S4 Ta1 Tl3 (space group I-43m), lattice parameters and atomic positions from r2SCAN+rVV10 / r2SCAN0 / calculated band gap: 4.13 eV [experiment: band gap = 2.7 eV (optical absorption edge)]
B1 Pt2 (space group P63/mmc) / PBE+D3 / lattice constant a: 2.904 Å / lattice constant c: 10.348 Å
Co1 Ge3 La1 (space group I4mm) / HSEsol / Debye temperature: 380 K
hcp Tm (space group P63/mmc) / DFT (PBEsol) (remark: 4f moments left out) / spin moment of Tm: 0.00 μB [experiment: ordered moment = 7 μB (hexagonal, for Tm, neutron diffraction)]
Ni3Sn-type Sc3In / rVV10 / formation energy: -0.27 eV/atom
Ba2YInSe5 (space group Cmc21) / PBE+D3 / volume: 29.2 Å³/atom [experiment: volume = 29.37 Å³/atom (153 K, diffraction)]
alpha-BeH2 (space group Ibam) / PBE, Reuss's bound, as under hydrostatic pressure / bulk modulus: 21 GPa
Na2SrGeS4 (space group R3c), on the r2SCAN structure / PBEsol-1/2 / calculated least direct gap: 3.68 eV [experiment: band gap = 3.8 eV (powder, optical absorption edge)]
zinc-blende AlP (space group F-43m) / revPBE (remark: of the electrons alone, at long wavelengths) / refractive index: 2.83 / birefringence: 0.000 [experiment: refractive index = 3 (zincblende, at 500 nm)]
WOCl4 (space group I4) / B3LYP (remark: it relaxed far from the starting structure) / calculated band gap: 3.39 eV
K1 S4 Si1 Yb1 (space group P21) / HSE06 hybrid DFT (remark: in its own antiferromagnetic order) / magnetic moment: 0.00 μB/atom
gamma-Ge3N4 (space group Fd-3m) / HSE06+D3 / elastic constant C33: 440 GPa / elastic constant C44: 256 GPa / elastic constant C66: 256 GPa
L21 Ni2HfGa / OFR2 / magnetic moment: 0.00 μB/atom
Ag2 Sc1 (space group I4/mmm) / DFT (PBE) / formation energy: -0.31 eV/atom
rock-salt BaS (space group Fm-3m) / AM05 / volume: 32.2 Å³/atom [experiment: volume = 32.58 Å³/atom (diffraction)]
Ir1 Sn2 (space group Fm-3m) / PET-OMat (a learned potential that was trained on PBE), at its own relaxed structure and not DFT's / formation energy: -0.29 eV/atom
rutile NiF2 (space group P42/mnm) / r2SCAN meta-GGA / formation energy: -2.26 eV/atom [experiment: formation enthalpy = -157.5 kcal/mol, or -2.277 eV/atom (298 K)]
senarmontite (Sb2O3) / revPBE+D3 / volume: 16.9 Å³/atom [experiment: volume = 17.10 Å³/atom (diffraction)]
antimonselite (Sb2Se3) / revPBE+D3 / formation energy: -0.27 eV/atom [experiment: formation enthalpy = -30.5 kcal/mol (298 K, high-temperature calorimetry)]
Cs2 Pd1 Se8 (space group I41/acd) / revPBE+D3 / lattice constant a: 14.883 Å / lattice constant c: 12.807 Å
ZnAl2O4 spinel / r2SCANh / volume: 9.3 Å³/atom [experiment: volume = 9.46 Å³/atom (diffraction)]
Ba3 Cs2 O14 P4 (space group P212121) / rev-vdW-DF2 / formation energy: -2.74 eV/atom
B6 La1 Ni12 (space group Cmc21) / vdW-DF2 / lattice constant a: 9.823 Å / lattice constant b: 7.593 Å / lattice constant c: 11.370 Å [experiment: a = 9.598, b = 7.414, c = 11.075 Å (diffraction, on the paper's own axes)]
CoGa2O4 (space group Imma) / B3LYP / calculated least direct gap: 2.73 eV